Computed values

## monoclinic ScInSn2Al2O8 (Pm, no. 6), pressure: 3 GPa
GGA-PBE results
cell volume per atom: 12 Å³ per atom

## orthorhombic Hf2Mo2CN (Cmmm, no. 65), under biaxial strain of +1% in the (010) plane
MACE-MPA-0 (machine-learned potential) results
cell volume per atom: 14 Å³ per atom

## orthorhombic BaSrHfSnO6 (Pmmm, no. 47)
r²SCAN+rVV10 results
cell volume per atom: 14 Å³ per atom

## cubic germanium(II) sulfide (F-43m, no. 216)
GGA-PBE results
cell volume per atom: 28 Å³ per atom
experiment: GeS (Pnma): volume 20.48 Å³/atom (diffraction)

## Ge5Si3 (P3m1), at 6 GPa
GGA-PBE results
cell volume per atom: 21 Å³ per atom

## hexagonal MnCoGe (P6_3/mmc, no. 194)
GGA-PBEsol results
cell volume per atom: 12 Å³ per atom

## orthorhombic MnFePtNi (Pmmm, no. 47), under biaxial strain of -0.8% in the (001) plane
MACE-MPA-0 (machine-learned potential) results
cell volume per atom: 13 Å³ per atom

## orthorhombic HfTaSi2 (Cmmm, no. 65)
GGA-PBE results
cell volume per atom: 17 Å³ per atom

## monoclinic In2Ga2As3Sb (Pm, no. 6)
GGA-PBEsol results
cell volume per atom: 27 Å³ per atom

## hexagonal Ge3C (P6_3mc, no. 186), under biaxial strain of +0.75% in the (0001) plane
MACE-MPA-0 (machine-learned potential) results
cell volume per atom: 17 Å³ per atom

## rhombohedral AgF2H (R-3m, no. 166)
SevenNet-l3i5 (machine-learned potential) results
cell volume per atom: 15 Å³ per atom

## orthorhombic Ti2NBr (Pmm2, no. 25), under biaxial strain of +1.5% in the (001) plane
MACE-MPA-0 (machine-learned potential) results
cell volume per atom: 15 Å³ per atom

## rhombohedral PbCd3S4 (R3m, no. 160)
LDA results
cell volume per atom: 26 Å³ per atom

## cubic K2PbCuBr6 (Fm-3m, no. 225)
r²SCAN results
cell volume per atom: 32 Å³ per atom

## cubic nickel (Fm-3m, no. 225)
GGA-PBE results
cell volume per atom: 11 Å³ per atom
experiment: volume 10.94 Å³/atom (293 K, diffraction)

## cubic praseodymium mononitride (Fm-3m, no. 225)
GGA-PBE results
cell volume per atom: 16 Å³ per atom
experiment: volume 17.12 Å³/atom (diffraction)